Calculations on tetragonal ScZn$_2$Al (P4/mmm, No. 123) with PET-OMat-S (machine-learned potential) (remark: without LO-TO splitting) yield a highest-frequency Γ mode without LO–TO splitting of 289 1/cm.
With PBEsol, we obtain for stannite Cu$_2$HgSnS$_4$ ((001) biaxial strain, ε = -1.5%) (remark: without LO-TO splitting) a highest-frequency Γ mode without LO–TO splitting of 341 1/cm.
With PBEsol, we obtain for TaW5Ti2 (I4/mmm) (remark: without LO-TO splitting) a highest-frequency Γ mode without LO–TO splitting of 288 1/cm.
Calculations on Ba2Zn2OSe2F2 (I4/mmm) with r²SCAN (remark: without LO-TO splitting) yield a highest-frequency Γ mode without LO–TO splitting of 339 1/cm.
With r²SCAN+D3(BJ), we obtain for tetragonal Rb$_2$LiTcO$_4$ (I$\bar{4}$, No. 82) (remark: without LO-TO splitting) a highest-frequency Γ mode without LO–TO splitting of 815 1/cm.
Calculations on cubic Ta$_2$CrCo (Fm$\bar{3}$m, No. 225) with MACE-MPA-0 (machine-learned potential) (remark: without LO-TO splitting) yield a highest-frequency Γ mode without LO–TO splitting of 243 1/cm.
Calculations on ecandrewsite (ZnTiO$_3$) with r²SCAN+D3(BJ)-ATM (remark: without LO-TO splitting) yield a highest-frequency Γ mode without LO–TO splitting of 710 1/cm.
With HSE06, we obtain for tetragonal Zr$_2$MoAu (P4/mmm, No. 123) (+0.75% [100]/[001] shear strain) (remark: without LO-TO splitting) a highest-frequency Γ mode without LO–TO splitting of 236 1/cm.
With r²SCAN+D3(BJ), we obtain for Ga4Te3Se (P3m1) (+1.5% shear strain between [0001] and [11-20]) (remark: without LO-TO splitting) a highest-frequency Γ mode without LO–TO splitting of 294 1/cm.
With r²SCAN+D4, we obtain for SrMg2O3 (Immm) (remark: without LO-TO splitting) a highest-frequency Γ mode without LO–TO splitting of 570 1/cm.
With r²SCAN, we obtain for chalcopyrite AgAlSe$_2$ (I$\bar{4}$2d, No. 122) (under uniaxial strain of +1% in the [001] direction) (remark: without LO-TO splitting) a highest-frequency Γ mode without LO–TO splitting of 358 1/cm.
With PBEsol, we obtain for TiMoGe (Pmmn) (remark: without LO-TO splitting) a highest-frequency Γ mode without LO–TO splitting of 295 1/cm.
Calculations on trigonal BaMgCu$_2$P$_2$ (P$\bar{3}$m1, No. 164) with HSE12s (remark: without LO-TO splitting) yield a highest-frequency Γ mode without LO–TO splitting of 267 1/cm.
Calculations on tetragonal NbRh$_2$Hg (I4/mmm, No. 139) ((001) biaxial strain, ε = +1%) with SevenNet-l3i5 (machine-learned potential) (remark: doubtful: it relaxed to a cell whose proportions differ from the given one's by over 8%; without LO-TO splitting) yield a highest-frequency Γ mode without LO–TO splitting of 162 1/cm.
Calculations on tetragonal Ba$_2$GeO$_4$ (I4/mmm, No. 139) (under uniaxial strain of +2% in the [001] direction) with HISS (remark: without LO-TO splitting) yield a highest-frequency Γ mode without LO–TO splitting of 552 1/cm.
Calculations on beta-MoSi2 (P6222) (-2.4% biaxial strain in the (10-10) plane) with BEEF-vdW (remark: without LO-TO splitting) yield a highest-frequency Γ mode without LO–TO splitting of 445 1/cm. As measured, unstrained MoSi2 (I4/mmm) has a highest zone-centre phonon of 440 cm⁻¹ (Raman scattering).
With PBEsol, we obtain for NiBi2 (C2/m) (+0.8% uniaxial strain along [001]) (remark: without LO-TO splitting) a highest-frequency Γ mode without LO–TO splitting of 217 1/cm.
Calculations on tetragonal LiAg$_4$Br$_5$ (I4/m, No. 87) with PBEsol (remark: without LO-TO splitting) yield a highest-frequency Γ mode without LO–TO splitting of 184 1/cm.
With PBEsol, we obtain for tetragonal Ag$_5$Al (P4/mmm, No. 123) (under uniaxial strain of +1.5% in the [100] direction) (remark: without LO-TO splitting) a highest-frequency Γ mode without LO–TO splitting of 251 1/cm.
Calculations on Ti2CuAg3 (P-6m2) (+1.5% biaxial strain in the (11-20) plane) with r²SCAN (remark: without LO-TO splitting) yield a highest-frequency Γ mode without LO–TO splitting of 207 1/cm.
With PBEsol, we obtain for rhombohedral Ca$_2$Ir$_3$As (R$\bar{3}$m, No. 166) (remark: without LO-TO splitting) a highest-frequency Γ mode without LO–TO splitting of 257 1/cm.
With r²SCAN, we obtain for Hg3ZnSe4 (R3m) (remark: without LO-TO splitting) a highest-frequency Γ mode without LO–TO splitting of 215 1/cm.
Calculations on orthorhombic Ag$_2$CdSiSe$_2$Te$_2$ (Fmm2, No. 42) with PBEsol (remark: without LO-TO splitting) yield a highest-frequency Γ mode without LO–TO splitting of 368 1/cm.
Calculations on rhombohedral SrCu$_2$Ge (R$\bar{3}$m, No. 166) with N12 (remark: without LO-TO splitting) yield a highest-frequency Γ mode without LO–TO splitting of 224 1/cm.
Calculations on trigonal MoCl$_6$ (P$\bar{3}$1m, No. 162) with PET-OMAD-S+D3(BJ) (machine-learned potential) (remark: without LO-TO splitting) yield a highest-frequency Γ mode without LO–TO splitting of 390 1/cm.
With rev-vdW-DF2, we obtain for tetragonal Ru$_2$SiP (P4/mmm, No. 123) (remark: without LO-TO splitting) a highest-frequency Γ mode without LO–TO splitting of 451 1/cm.
With PBEsol, we obtain for cubic ZrZn$_6$ (Fm$\bar{3}$m, No. 225) (remark: without LO-TO splitting) a highest-frequency Γ mode without LO–TO splitting of 241 1/cm.
With r²SCAN, we obtain for orthorhombic CsCoS$_2$ (Immm, No. 71) (under uniaxial strain of -2.4% in the [001] direction) (remark: without LO-TO splitting) a highest-frequency Γ mode without LO–TO splitting of 395 1/cm.
With PBEsol, we obtain for rhombohedral ZnScAsSe (R3m, No. 160) (remark: without LO-TO splitting) a highest-frequency Γ mode without LO–TO splitting of 274 1/cm.
Calculations on rhombohedral YGaH$_6$ (R$\bar{3}$m, No. 166) with PBEsol (remark: without LO-TO splitting) yield a highest-frequency Γ mode without LO–TO splitting of 1493 1/cm.
With PBEsol, we obtain for MnGa (Cmcm) (remark: without LO-TO splitting) a highest-frequency Γ mode without LO–TO splitting of 296 1/cm.
With r²SCAN, we obtain for GaAlAs2 (P3m1) (+0.5% biaxial strain in the (0001) plane) (remark: without LO-TO splitting) a highest-frequency Γ mode without LO–TO splitting of 358 1/cm.